Simulation summary

formula	symmetry	case	experiment	theory	remark	result
Heusler Ni2MnSn	Fm-3m	-	saturation moment per atom 0.97 μB (low-temperature magnetization)	r²SCAN+D4	-	net magnetization 1.10 Bohr magnetons per atom
helvine (Be$_{3}$Mn$_{4}$Si$_{3}$O$_{12}$S)	-	-	-	revTPSS	-	C$_{33}$ 157 GPa; C$_{44}$ 49.3 GPa; C$_{66}$ 49.3 GPa
sulvanite copper niobium selenide	-	-	-	DFT-LDA	-	V/N 20.9 Å³ per atom
FeSi-type chromium monosilicide	-	-	-	HSEsol	-	net magnetization 0.26 Bohr magnetons per atom
cubic cadmium(II) telluride	-	-	a = 6.46 Å (diamond-like)	r2SCAN meta-GGA	-	a-axis length 6.558 Å
CeOs4P12	Im-3	-	-	DFT (PBEsol)	-	V/N 15.3 Å³ per atom
ilmenite-type manganese metatitanate	-	at the r2SCAN+U geometry	formation enthalpy -1358.6 kJ/mol (pyrophanite, 298.15 K)	RPA	from α-Mn, hcp Ti and O₂ molecules	formation energy from the elements -2.78 eV/atom
sigma-phase Ta$_{2}$Al	-	-	formation enthalpy -34.2 kJ/mol (298 K, Knudsen effusion mass spectrometry)	MACE-MPA-0 (a learned potential that was trained on PBE), at its own relaxed structure and not DFT's	-	formation energy from the elements -0.25 eV/atom
half-Heusler GdPdBi	-	-	-	r²SCAN0	-	K$_{0}$ 89 GPa
hexagonal lanthanum sesquioxide	P$\bar{3}$m1	-	-	r²SCAN+D3	-	C$_{33}$ 134 GPa; C$_{44}$ 66.9 GPa; C$_{66}$ 43.6 GPa
purple tungsten oxide	P2/m	-	-	r2SCAN meta-GGA	-	spin moment per W atom 0.00 Bohr magnetons
akimotoite (magnesium metasilicate)	-	-	-	r2SCAN meta-GGA	-	atomisation energy per atom 5.92 eV/atom
γ-lithium aluminium oxide	-	-	LiAlO2 (phase not stated): Debye temperature 676 K (calorimetric, low-temperature heat capacity)	B3LYP	-	θ$_{Debye}$ 719 K
kesterite copper zinc tin sulphide	-	-	volume 20.02 Å³/atom (293 K, diffraction)	r2SCAN meta-GGA	-	V/N 19.9 Å³ per atom
Ruddlesden-Popper Ba$_{2}$ZrS$_{4}$	-	at the r2SCAN+rVV10 geometry	-	HISS	-	calculated electronic band gap 1.74 eV
Be4Si2O7(OH)2	Cmc21	-	a = 8.713, b = 15.268, c = 4.568 Å (diffraction, on the paper's own axes)	DFT (PBEsol)	-	a-axis length 8.710 Å; lattice parameter b 15.187 Å; c lattice constant 4.569 Å